PbCdSSe (R3m), (11-20) surface, 6.3 Å film
functional: PBE
mean nearest-neighbour distance: 2.581 Å
vertical distance between the film's topmost and bottommost nuclei: 4.370 Å
shortest nearest-neighbor distance: 2.444 Å

tetragonal ordered Si0.5Ge0.25Sn0.25 (P-4m2), magnesium atom occupying a tin lattice site, doped with 12.5% magnesium and biaxially strained by +2% in the (001) plane
functional: PBEsol
remark: doubtful: the moment doesn't fit the electron count, so bands are partly filled on this k-mesh
net spin magnetization integrated over the cell: 0.889 Bohr magnetons
largest on-site spin moment: 0.043 Bohr magnetons

SiO2 (I-4), (110) surface, 6.3 Å film
functional: HSE06@PBE
calculated lowest direct band-gap energy E_dir: 5.347 eV
observed: bulk SiO2 (P42/mnm): optical gap = 8.75 eV (single crystal, 290 K, optical absorption threshold)

YSc2InN4 (I-4m2), (100) surface, 6.9 Å film
functional: PBE
remark: doubtful: it includes the strain energy of another functional's geometry
surface energy σ: 0.96 J/m²

Mg4Zn3O7 (C2/m)
functional: r²SCAN
formation enthalpy: -2.36 eV atom⁻¹

KRb3Se2Br6Cl6 (R3m), Sb substituting for Se (site 2 of 2), 1 in 4
functional: PBE
remark: doubtful: the moment doesn't fit the electron count, so bands are partly filled on this k-mesh
net spin magnetization integrated over the cell: 0.556 Bohr magnetons
largest on-site spin moment: 0.101 Bohr magnetons

orthorhombic Pb2SO (Pmc21)
functional: rVV10
remark: doubtful: the cell and its end members may not have kept one structure
excess enthalpy over a mechanical mixture of Pbcm PbO and Pbcm PbS: 147.4 meV per atom

GaAl2N3 (P3m1), neutral N vacancy (site 4 of 6), 48-atom cell, from the pure elements
functional: PBE
E_f: 5.58 eV

tetragonal Ba4F4BrClI2 (I4mm)
functional: SevenNet-l3i5 (machine-learned potential)
V/N: 28.8 Å^3/atom

orthorhombic Hf3Ge3N8 (Imm2), carbon atom occupying a nitrogen lattice site (next to 2 Ge and 2 Hf), substituted fraction x = 1/16
functional: r²SCAN
net spin magnetization integrated over the cell: 1 Bohr magnetons
largest on-site spin moment: 0.391 Bohr magnetons

tetragonal AgCuIn4 (I422), (100) surface plane, 6.8 Å thick film
functional: PBEsol
mean nearest-neighbour distance: 2.730 Å
vertical distance between the film's topmost and bottommost nuclei: 5.512 Å
shortest nearest-neighbor distance: 2.695 Å

ZrVH4 (R-3m)
functional: PBE
remark: doubtful
largest on-site spin moment: 1.132 Bohr magnetons

rhombohedral PbSiC2 (R3m)
functional: PBEsol
V/N: 14.0 Å^3/atom

rock-salt ZrN (Fm-3m)
functional: rSCAN
density of states within about 0.4 eV of the Fermi energy: 0.328 states/eV per atom

ordered Zr0.5Ti0.5Si, thin film exposing the (100) face, with a thickness of about 7 Å, orientation given in the ordered crystal's own axes
functional: PBE
remark: doubtful: the average over energy may be far from the value at the Fermi level itself, and can even change the other way
density of states within about 0.2 eV of the Fermi energy: 0.617 states/eV per atom

rhombohedral lithium bismuthate (R-3c)
functional: PBE
remark: doubtful: it includes the strain energy of another functional's geometry
formation enthalpy: -1.13 eV atom⁻¹

rutile iridium oxide, neutral vacant oxygen site, 24-atom cell, O-rich growth conditions
functional: SevenNet-l3i5 (machine-learned potential)
E_f: 3.61 eV

chalcopyrite copper gallium diselenide, neutral gallium-on-copper antisite defect, 32-atom supercell, referenced to the pure elements
functional: PW91
remark: doubtful: it includes the strain energy of another functional's geometry
E_f: 1.82 eV

trigonal CsRbNa2Be2F8 (P3)
functional: PBEsol
V/N: 17.0 Å^3/atom

CuAu-ordered GaAs0.5P0.5 (P-4m2)
functional: MACE-MPA-0 (machine-learned potential)
Hill shear modulus: 41.65 GPa
Young's modulus (Voigt–Reuss–Hill average): 105.7 GPa
excess enthalpy over a mechanical mixture of F-43m GaAs and F-43m GaP: 4.710 meV per atom
νH: 0.269
polycrystalline P-wave velocity: 5.357 km s⁻¹
polycrystalline transverse sound velocity: 3.013 km s⁻¹

Sn2GeSe6 (C2/m), neutral F interstitial, 27-atom cell, from the pure elements
functional: PET-MAD-S 1.6+D3(BJ) (machine-learned potential)
E_f: -2.37 eV

trigonal TaCo2Cu (P3m1), (11-20) surface plane, 5.3 Å thick film
functional: r²SCAN
remark: doubtful: it includes the strain energy of another functional's geometry
surface energy σ: 1.75 J/m²

InGaS2 (P63mc), sheet, 1 layer
functional: PBE+D3(BJ)
remark: doubtful
ionization potential (IP): 6.55 eV

body-centered cubic potassium
functional: r²SCAN
mass density: 0.850 g/cm3
observed: density = 0.856 g/cm³ (near STP)